PET-MAD-S 1.6 (machine-learned potential) gives YScN2 (No. 156) an elastic stiffness coefficient c44 of 137.4 GPa, a Hill-averaged Poisson ratio of 0.179, a longitudinal acoustic velocity (polycrystalline average) of 8.133 km s⁻¹, a transverse elastic wave velocity in the polycrystal of 5.085 km s⁻¹ and a Debye temperature derived from elastic moduli of 709.5 K. PET-MAD-S 1.6 (machine-learned potential) gives K2TaSbO6 (No. 123) an elastic stiffness coefficient c44 of 106.8 GPa, a Hill-averaged Poisson ratio of 0.209, a longitudinal acoustic velocity (polycrystalline average) of 7.442 km s⁻¹, a transverse elastic wave velocity in the polycrystal of 4.515 km s⁻¹ and a Debye temperature derived from elastic moduli of 638.0 K. DFT (PBE) predicts that ZrSi (zirconium monosilicide) (No. 225) (on the lattice of ZrAs) has an elastic stiffness coefficient c44 of 23.18 GPa. PET-OMAD-S (machine-learned potential) predicts that AuZn3 (No. 166) has an elastic stiffness coefficient c44 of 15.33 GPa and a Hill-averaged Poisson ratio of 0.426. PET-OMat-S (machine-learned potential) predicts that L10 PtZn has an elastic stiffness coefficient c44 of 77.14 GPa, a Hill-averaged Poisson ratio of 0.335, a longitudinal acoustic velocity (polycrystalline average) of 4.159 km s⁻¹, a transverse elastic wave velocity in the polycrystal of 2.070 km s⁻¹ and a Debye temperature derived from elastic moduli of 282.8 K. SevenNet-0 (machine-learned potential) predicts that BaRhAgIn2 (I4mm) (remark: doubtful: it relaxed to a cell whose proportions differ from the given one's by over 8%) has an elastic stiffness coefficient c44 of 14.01 GPa, a Hill-averaged Poisson ratio of 0.383, a longitudinal acoustic velocity (polycrystalline average) of 3.131 km s⁻¹, a transverse elastic wave velocity in the polycrystal of 1.366 km s⁻¹ and a Debye temperature derived from elastic moduli of 153.6 K. MACE-MPA-0 (machine-learned potential) gives Mg3ZnO4 (No. 156) an elastic stiffness coefficient c44 of 42.00 GPa, a Hill-averaged Poisson ratio of 0.327, a longitudinal acoustic velocity (polycrystalline average) of 7.353 km s⁻¹, a transverse elastic wave velocity in the polycrystal of 3.728 km s⁻¹ and a Debye temperature derived from elastic moduli of 540.0 K. PET-MAD-S 1.6+D3(BJ) (machine-learned potential) gives Ga4TeSe2S (No. 160) an elastic stiffness coefficient c44 of 10.62 GPa and a Hill-averaged Poisson ratio of 0.242. DFT (PBEsol) predicts that Al4NPAs2 (No. 160) has an elastic stiffness coefficient c44 of 34.37 GPa, a Hill-averaged Poisson ratio of 0.342, an empirical-model Hv of 4.669 GPa, a longitudinal acoustic velocity (polycrystalline average) of 6.224 km s⁻¹, a transverse elastic wave velocity in the polycrystal of 3.051 km s⁻¹ and a Debye temperature derived from elastic moduli of 382.9 K. PET-OMAD-S (machine-learned potential) predicts that Zr3Si3N8 (No. 146) has an elastic stiffness coefficient c44 of 67.02 GPa, a Hill-averaged Poisson ratio of 0.259, a longitudinal acoustic velocity (polycrystalline average) of 6.321 km s⁻¹, a transverse elastic wave velocity in the polycrystal of 3.607 km s⁻¹ and a Debye temperature derived from elastic moduli of 526.1 K. MACE-MPA-0 (machine-learned potential) predicts that PbTiO2Se (No. 123) (on the lattice of PbTiO2S) has an elastic stiffness coefficient c44 of 25.85 GPa, a Hill-averaged Poisson ratio of 0.310, a longitudinal acoustic velocity (polycrystalline average) of 5.244 km s⁻¹, a transverse elastic wave velocity in the polycrystal of 2.752 km s⁻¹ and a Debye temperature derived from elastic moduli of 366.4 K. MACE-MPA-0 (machine-learned potential) predicts that wurtzite AlN (P63mc) has an elastic stiffness coefficient c44 of 101.4 GPa, a Hill-averaged Poisson ratio of 0.246, an empirical-model Hv of 16.22 GPa, a longitudinal acoustic velocity (polycrystalline average) of 10.00 km s⁻¹, a transverse elastic wave velocity in the polycrystal of 5.805 km s⁻¹ and a Debye temperature derived from elastic moduli of 870.9 K. Experiment gives AlN (P63mc) a C44 of 118 GPa (hexagonal, single crystal, 298 K), a Poisson's ratio of 0.25 (hexagonal, ceramic), a Vickers hardness of 1200 kgf/mm² (hexagonal), a longitudinal speed of sound of 10.45 km/s (ceramic, sintered, 1-2% porosity, typical value), a transverse speed of sound of 6.4 km/s (from the single-crystal elastic constants) and a Debye temperature of 1000 K (calorimetric, Debye fit to Cp over wide temperature range). EAM (force field) gives NiCuAl5 (R3m) an elastic stiffness coefficient c44 of 29.53 GPa, a Hill-averaged Poisson ratio of 0.329, a longitudinal acoustic velocity (polycrystalline average) of 5.542 km s⁻¹, a transverse elastic wave velocity in the polycrystal of 2.798 km s⁻¹ and a Debye temperature derived from elastic moduli of 376.4 K. SevenNet-l3i5 (machine-learned potential) predicts that Y2GaAlN4 (No. 156) has an elastic stiffness coefficient c44 of 24.01 GPa. GFN1-xTB (tight binding) gives Ga3AlN4 (No. 156) an elastic stiffness coefficient c44 of 41.66 GPa, a Hill-averaged Poisson ratio of 0.275, an empirical-model Hv of 7.800 GPa, a longitudinal acoustic velocity (polycrystalline average) of 5.931 km s⁻¹, a transverse elastic wave velocity in the polycrystal of 3.304 km s⁻¹ and a Debye temperature derived from elastic moduli of 468.1 K. GFN1-xTB (tight binding) gives Al3P2As (P3m1) an elastic stiffness coefficient c44 of 29.72 GPa. PET-OMat-S (machine-learned potential) gives Zn6S5Te (No. 156) an elastic stiffness coefficient c44 of 25.44 GPa. PET-MAD-S 1.6 (machine-learned potential) gives Al2AsSb (No. 160) an elastic stiffness coefficient c44 of 29.54 GPa, a Hill-averaged Poisson ratio of 0.267, an empirical-model Hv of 4.810 GPa, a longitudinal acoustic velocity (polycrystalline average) of 5.020 km s⁻¹, a transverse elastic wave velocity in the polycrystal of 2.830 km s⁻¹ and a Debye temperature derived from elastic moduli of 315.7 K. SevenNet-l3i5 (machine-learned potential) predicts that In2GaAlS6 (No. 146) has an elastic stiffness coefficient c44 of 16.46 GPa, a Hill-averaged Poisson ratio of 0.361, a longitudinal acoustic velocity (polycrystalline average) of 5.212 km s⁻¹, a transverse elastic wave velocity in the polycrystal of 2.431 km s⁻¹ and a Debye temperature derived from elastic moduli of 297.8 K. PET-MAD-S 1.6 (machine-learned potential) predicts that CSi5 (P3m1) has an elastic stiffness coefficient c44 of 60.37 GPa. DFT (LDA) predicts that Mn (manganese metal) (No. 225) has an elastic stiffness coefficient c44 of 197.3 GPa. SevenNet-0 (machine-learned potential) predicts that NiP2O6 (P-31m) (remark: not the ground state) has an elastic stiffness coefficient c44 of 51.88 GPa, a Hill-averaged Poisson ratio of 0.291, a longitudinal acoustic velocity (polycrystalline average) of 8.032 km s⁻¹, a transverse elastic wave velocity in the polycrystal of 4.357 km s⁻¹ and a Debye temperature derived from elastic moduli of 698.0 K. GFN1-xTB (tight binding) gives B2NP (No. 187) (remark: doubtful: it relaxed to a cell whose proportions differ from the given one's by over 8%) an elastic stiffness coefficient c44 of 4.22 GPa and a Hill-averaged Poisson ratio of 0.420. MACE-MPA-0+D3(BJ) (machine-learned potential) gives Ge3Si3N8 (No. 146) an elastic stiffness coefficient c44 of 105.0 GPa, a Hill-averaged Poisson ratio of 0.275, an empirical-model Hv of 17.96 GPa, a longitudinal acoustic velocity (polycrystalline average) of 9.060 km s⁻¹, a transverse elastic wave velocity in the polycrystal of 5.050 km s⁻¹ and a Debye temperature derived from elastic moduli of 763.7 K.